Simulation summary

* β-pyrochlore CsW₂O₆: PET-OMat-S (machine-learned potential) cell volume per atom 16 Å³/atom
* WNiSi2 [P4/mmm]: GGA-PBE (remark: doubtful: it includes the strain energy of another functional's geometry) heat of formation -0.1 eV atom⁻¹
* TiPt [R-3m]: GGA-PBE near-Fermi-level density of states (DOS, window half-width ≈ 0.2 eV) 1.349 states/eV per atom, average band velocity magnitude at EF 3.291 10⁵ m/s, energy per atom referenced to the CsCl-type structure 213.1 meV/atom
* orthorhombic Ga₂PAs [Pmn2₁, no. 31], biaxially strained by -2% in the (001) plane: PBEsol+D3 (remark: doubtful: the k-points may have missed a band edge, or a crossing of bands) computed band gap 1.2 eV [experiment: unstrained Ga2PAs (alloy, F-43m): band gap = 2.0 eV (300 K)]
* hexagonal FeB₂ [P6/mmm, no. 191], uniaxial strain ∥ [0001]: +1.2%: GGA-PBEsol cell volume per atom 7 Å³/atom [experiment: unstrained FeB2 (P6/mmm): volume = 8.12 Å³/atom (diffraction)]
* trigonal Zn₃SiSe [P3m1, no. 156]: HSE computed band gap 0.0 eV
* α-quartz SiO2 [P3221], +2.4% biaxial strain in the (0001) plane: PBEsol+D3(BJ) computed minimum direct band gap 6.060 eV [experiment: unstrained SiO2 (P42/mnm): optical gap = 8.75 eV (single crystal, 290 K, optical absorption threshold)]
* orthorhombic Cd₃F₂Br₂Cl₂ [Fmmm, no. 69], uniaxial strain ∥ [001]: -0.5%: GGA-PBE computed band gap 2.1 eV
* rhombohedral GeTe, biaxially strained by -1.6% in the (0001) plane: DFT-LDA strain energy 4.529 meV/atom, mean biaxial stress (tension positive) -1.785 GPa
* rhombohedral Cs₆OCl₄ [R-3c, no. 167], biaxially strained by +1% in the (0001) plane: GGA-PBE lattice strain Δd/d0 of the (0001) planes -0.541 %
* wurtzite AlSb [P6₃mc, no. 186], biaxially strained by -0.5% in the (11-20) plane: GGA-PBE computed minimum direct band gap 0.891 eV [experiment: unstrained AlSb (zincblende, F-43m): smallest direct gap = 2.22 eV (298 K, electroreflectance)]
* AlBNAs [P-6m2], at 4.5 GPa: PET-OMAD-S+D3(BJ) (machine-learned potential) cell volume per atom 13 Å³/atom
* cubic Mg₇Zr [Fm-3m, no. 225]: GGA-PBE cell volume per atom 23 Å³/atom
* trigonal In₃PAs₂ [P3m1, no. 156]: PBE+D3(BJ) computed band gap 0.0 eV [experiment: In3PAs2 (alloy, F-43m): band gap = 0.7 eV (0 K, transmission edge and photoluminescence)]
* Bi2RuAlO6 [R-3]: rSCAN near-Fermi-level density of states (DOS, window half-width ≈ 0.2 eV) 0.402 states/eV per atom, spin polarization near EF -99.86 %, highest spin moment of any atom 0.746 μ_B
* h-ScN [P63/mmc]: r²SCAN Hill shear modulus 75.14 GPa, polycrystalline Young's modulus (Hill) 196.7 GPa, νH 0.309
* monoclinic BiTaCl₈ [P2, no. 3]: r²SCAN (remark: doubtful: it includes the strain energy of another functional's geometry) heat of formation -1.4 eV atom⁻¹
* monoclinic YInGa₂Al₂P₆ [Cm, no. 8], biaxially strained by -0.8% in the (010) plane: HSE06@PBE computed band gap 2.0 eV
* rhombohedral ZrTi₆N₇ [R-3m, no. 166]: DFT-LDA near-Fermi-level density of states (DOS, window half-width ≈ 0.4 eV) 0.417 states/eV per atom
* cubic ZrOS [P2₁3, no. 198]: GGA-PBEsol νH 0.331, speed of sound (longitudinal, polycrystalline) 6.602 km/s, polycrystalline shear wave velocity 3.318 km/s, Debye characteristic temperature from elastic data 445.1 K
* 8H-ZnS: TPSS computed minimum direct band gap 2.236 eV [experiment: band gap = 3.83 eV (8H)]
* GaBP2 [P3m1], -0.8% biaxial strain in the (0001) plane: PBE+D3(BJ) cell volume per atom 16 Å³/atom
* orthorhombic CoNi₂Si₆ [Immm, no. 71], biaxially strained by +1.5% in the (001) plane: GGA-PBEsol cell volume per atom 13 Å³/atom
* orthorhombic ZrPtSi [Pnma, no. 62]: GGA-PBE lowest zone-center optical phonon frequency (negative if imaginary) 75.26 cm-1